Computed values

defect chalcopyrite CdGa2Se4 in I-4, -1% biaxial strain in the (110) plane
functional: r2SCAN meta-GGA
m$_e$*: 0.17 m_e
experiment: unstrained CdGa2Se4 (I-4): electron mass = 0.14 m_e (single crystal, 13 K, analysis of measured exciton spectra)

rh-In$_2$O$_3$, under biaxial strain of -0.5% in the (10$\bar{1}$0) plane
functional: DFT (PBE)
m$_e$*: 0.14 m_e
experiment: unstrained In2O3 (Ia-3): electron mass = 0.3 m_e (crystalline)

SnWO$_5$ in Cc, #9, [010] axis strained uniaxially by -3%
functional: r2SCAN meta-GGA
remark: doubtful
m$_e$*: 1.36 m_e

Ti3N2O3 in Cm, +1% biaxial strain in the (010) plane, other dimensions held
functional: DFT (PBE)
m$_e$*: 0.90 m_e

ordered Ga$_{0.6}$Al$_{0.4}$P in R3m, #160, constrained to the Ga$_3$Al$_2$As$_5$ lattice
functional: PBE+D4
m$_e$*: 0.10 m_e

ordered In$_{0.75}$Al$_{0.25}$N in Pm, #6
functional: rev-vdW-DF2
m$_e$*: 0.07 m_e

ordered Cd$_{0.5}$Zn$_{0.5}$Al$_2$O$_4$ in F$\bar{4}$3m, #216, under uniaxial strain of +4.5% in the [110] direction, other dimensions fixed
functional: DFT (PBE)
m$_e$*: 0.29 m_e

ordered In$_{0.5}$Ga$_{0.5}$Se$_{0.25}$Te$_{0.75}$ in Fmm2, #42, +3% equibiaxial strain in (100), other strain components zero
functional: r2SCAN+rVV10
m$_e$*: 0.21 m_e

Rb$_2$ZrWCl$_6$ in P$\bar{3}$m1, #164
functional: DFT (PBE)
m$_e$*: 0.09 m_e

tetragonal PbTiO$_3$ in P4mm, #99
functional: r2SCAN meta-GGA
remark: doubtful
m$_e$*: 0.94 m_e

WMo$_2$S$_6$, free-standing 2D crystal
functional: TPSS
m$_e$*: 0.40 m_e

ordered AlP$_{0.75}$As$_{0.25}$ in I$\bar{4}$2m, #121, +1% equibiaxial strain in (001), other strain components zero
functional: DFT (PBEsol)
m$_e$*: 0.30 m_e

scheelite-type HfGeO$_4$, at 20 GPa
functional: r2SCAN meta-GGA
m$_e$*: 0.84 m_e

cubic LaAlO$_3$, [110] axis strained uniaxially by +1.5%
functional: WC
m$_e$*: 0.56 m_e

cubic RbGeI$_3$, constrained to the CsGeI$_3$ lattice
functional: TPSS
m$_e$*: 0.11 m_e

ordered Ga$_{0.5}$Al$_{0.5}$N in Pmn2$_1$, #31, under biaxial strain of +1.6% in the (001) plane
functional: DFT-LDA
m$_e$*: 0.24 m_e